DFT results

hexagonal GaS, +1.5% uniaxial strain along [0001] by rev-vdW-DF2 → lowest optical phonon at the zone centre (negative if imaginary) 30.00 cm⁻¹, mean lattice thermal conductivity at 300 K 21.28 W/(m K), lattice thermal conductivity across the c axis at 300 K 31.23 W/(m K), lattice thermal conductivity along the c axis at 300 K 1.389 W/(m K), mean lattice thermal conductivity at 300 K with a single isotope of each element 22.75 W/(m K) [measured: unstrained GaS (P63/mmc): thermal conductivity = 10 W/(m K) (single crystal, in the basal plane, 295 K, steady-state heat flow)]
tetragonal Rh5Ni in P4/mmm, +2% uniaxial strain along [001], other dimensions held by r²SCAN → lowest optical phonon at the zone centre (negative if imaginary) 91.31 cm⁻¹
tetragonal Nb8Pd in I4/mmm by PBEsol → lowest optical phonon at the zone centre (negative if imaginary) 123.3 cm⁻¹
B1 CdO, -2.4% uniaxial strain along [001], other dimensions held by PET-OMat-S (machine-learned potential) → lowest optical phonon at the zone centre (negative if imaginary) 229.2 cm⁻¹
orthorhombic ordered Hf0.75Ti0.25Ir in Imm2, -1.5% biaxial strain in the (100) plane, other dimensions held by PBEsol → lowest optical phonon at the zone centre (negative if imaginary) 73.96 cm⁻¹
CdBe3S3Se in Pmm2 by HSE06 → lowest optical phonon at the zone centre (negative if imaginary) 70.69 cm⁻¹
SrHOI in P63mc by LDA → lowest optical phonon at the zone centre (negative if imaginary) 27.05 cm⁻¹, mean electronic relative permittivity 3.749, long-wavelength refractive index (mean over directions) 1.936, birefringence (extraordinary less ordinary index) -0.018
monoclinic CsRb3K2Tl2Te4 in Pm by PBE0-1/3 → lowest optical phonon at the zone centre (negative if imaginary) 13.06 cm⁻¹
monoclinic SrAsH in P21/m, +1.6% biaxial strain in the (010) plane by PET-OMAD-S (machine-learned potential) → lowest optical phonon at the zone centre (negative if imaginary) 56.01 cm⁻¹
cubic NbIrCuAl in F-43m by optB88-vdW → lowest optical phonon at the zone centre (negative if imaginary) 102.3 cm⁻¹
orthorhombic TaRh2 in Cmcm, -3.6% biaxial strain in the (010) plane by PBEsol → lowest optical phonon at the zone centre (negative if imaginary) 94.68 cm⁻¹
monoclinic Ni4NbWAl6 in C2/m by PET-OMat-S (machine-learned potential) → lowest optical phonon at the zone centre (negative if imaginary) 28.56 cm⁻¹
LaCuGa2 in R-3m by PBEsol → lowest optical phonon at the zone centre (negative if imaginary) 94.37 cm⁻¹, resistivity from phonons at 300 K (in the basal plane) 22.94 μΩ cm, resistivity from phonons at 300 K (along c) 51.58 μΩ cm, electron-phonon coupling constant λ 0.480, electrons' mean free path at 300 K 5.709 nm
cubic NbRu2Al in Fm-3m, +1.6% uniaxial strain along [001] by SevenNet-0 (machine-learned potential) → lowest optical phonon at the zone centre (negative if imaginary) 24.95 cm⁻¹
tetragonal ZrNi2Si2 in I4/mmm, +2.4% biaxial strain in the (001) plane by PBEsol → lowest optical phonon at the zone centre (negative if imaginary) 156.2 cm⁻¹
CrB-type ScSi in Cmcm, at 7.5 GPa by PET-OMat-S (machine-learned potential) → lowest optical phonon at the zone centre (negative if imaginary) 196.5 cm⁻¹
cubic Ba2AlBiO6 in Fm-3m by LDA → lowest optical phonon at the zone centre (negative if imaginary) 89.06 cm⁻¹
tetragonal Fe2B in I4/mcm, at 8 GPa by HSE12s (remark: doubtful) → lowest optical phonon at the zone centre (negative if imaginary) -121.1 cm⁻¹
triclinic Au2Tl2I3Br5 in P1 by r²SCAN+rVV10 → lowest optical phonon at the zone centre (negative if imaginary) 24.58 cm⁻¹
rhombohedral Pt2Cu3 in R-3m, -2.4% biaxial strain in the (0001) plane by PBEsol → lowest optical phonon at the zone centre (negative if imaginary) 44.07 cm⁻¹
Cd3ZnS3Te in P3m1, -3% biaxial strain in the (0001) plane by PBEsol → lowest optical phonon at the zone centre (negative if imaginary) 20.22 cm⁻¹
NiCu2Si in I-4m2 by PET-OMat-S (machine-learned potential) → lowest optical phonon at the zone centre (negative if imaginary) 133.3 cm⁻¹
orthorhombic GaAl2BP4 in Pmm2 by PBEsol → lowest optical phonon at the zone centre (negative if imaginary) 96.60 cm⁻¹, mean lattice thermal conductivity at 300 K 32.34 W/(m K), mean lattice thermal conductivity at 300 K with a single isotope of each element 33.04 W/(m K)
trigonal In2Ga2PSb3 in P3m1, -1.6% uniaxial strain along [0001] by PBEsol → lowest optical phonon at the zone centre (negative if imaginary) 24.15 cm⁻¹